{"compound": "cubic Np3Te4", "space_group": "I-43d, no. 220", "method": "HISS", "maximum site-projected spin moment [Bohr magnetons]": 3.934}
{"compound": "tetragonal RbLi2CrO4", "space_group": "I-42m, no. 121", "system": "spins antiparallel between neighbouring (001) planes", "method": "DFT-r2SCAN", "maximum site-projected spin moment [Bohr magnetons]": 0.968, "energy difference ΔE relative to the ferromagnetically initialised solution [meV per Cr atom]": -1.19}
{"compound": "rhombohedral Fe6GaSi", "space_group": "R-3m, no. 166", "method": "DFT (LDA)", "maximum site-projected spin moment [Bohr magnetons]": 2.487}
{"compound": "orthorhombic CuSiO3", "space_group": "Pmma, no. 51", "system": "biaxially strained by -0.8% in the (001) plane", "method": "r²SCAN+rVV10", "remark": "not the ground state", "maximum site-projected spin moment [Bohr magnetons]": 0.695}
{"compound": "RbNaRuF6", "space_group": "P312", "method": "vdW-DF2", "maximum site-projected spin moment [Bohr magnetons]": 1.546}
{"compound": "VGaF3", "space_group": "Pm-3m", "system": "+2% biaxial strain in the (001) plane", "method": "DFT-PBEsol", "maximum site-projected spin moment [Bohr magnetons]": 2.235, "elastic strain energy [meV atom⁻¹]": 6.030, "average in-plane stress (tensile positive) [GPa]": 3.431}
{"compound": "NaBaVF6", "space_group": "P312", "method": "TASK", "maximum site-projected spin moment [Bohr magnetons]": 1.969}
{"compound": "rhombohedral NiTiO3", "space_group": "R32, no. 155", "system": "ordering with R32 symmetry, 88% of pairs unlike", "observed": "NiTiO3 (R-3): ordered moment = 2.3 μB (for Ni, neutron diffraction)", "method": "vdW-DF2", "remark": "not the ground state", "maximum site-projected spin moment [Bohr magnetons]": 1.510}
{"compound": "rhombohedral K2MnGeF6", "space_group": "R-3, no. 148", "method": "DFT-HSE06", "maximum site-projected spin moment [Bohr magnetons]": 4.634}
{"compound": "LiCrS2", "space_group": "P-3m1", "observed": "ordered moment = 2.26 μB (powder, for Cr, neutron diffraction)", "method": "DFT-HSE06", "remark": "not the ground state", "maximum site-projected spin moment [Bohr magnetons]": 3.006}
{"compound": "cubic BaVS3", "space_group": "Pm-3m, no. 221", "system": "pressurized to 6 GPa", "method": "DFT-r2SCAN", "remark": "doubtful", "maximum site-projected spin moment [Bohr magnetons]": 0.980}
{"compound": "Ti4IrCo", "space_group": "P4/mmm", "system": "+2.4% shear strain between [100] and [001]", "method": "DFT-PBEsol", "remark": "doubtful", "maximum site-projected spin moment [Bohr magnetons]": 0.296}
{"compound": "rhombohedral Mn3MoO6", "space_group": "R-3, no. 148", "method": "LDA+SOC", "maximum site-projected spin moment [Bohr magnetons]": 4.207, "highest atom-resolved orbital moment mL in absolute value [Bohr magnetons]": 0.018}
{"compound": "hexagonal V2MoSe6", "space_group": "P-6m2, no. 187", "system": "under uniaxial strain of +2% in the [11-20] direction, other dimensions fixed", "method": "r²SCAN+rVV10", "maximum site-projected spin moment [Bohr magnetons]": 1.143, "elastic strain energy [meV atom⁻¹]": 3.761, "uniaxial tensile stress (negative in compression) [GPa]": 2.845}
{"compound": "monoclinic MoTlOCl4", "space_group": "C2, no. 5", "system": "+2% uniaxial strain parallel to [001]", "method": "r²SCAN+rVV10", "maximum site-projected spin moment [Bohr magnetons]": 0.838, "elastic strain energy [meV atom⁻¹]": 0.810, "uniaxial tensile stress (negative in compression) [GPa]": 0.603}
{"compound": "monoclinic HgMnCl6", "space_group": "C2/m, no. 12", "method": "SCAN+rVV10", "maximum site-projected spin moment [Bohr magnetons]": 2.920}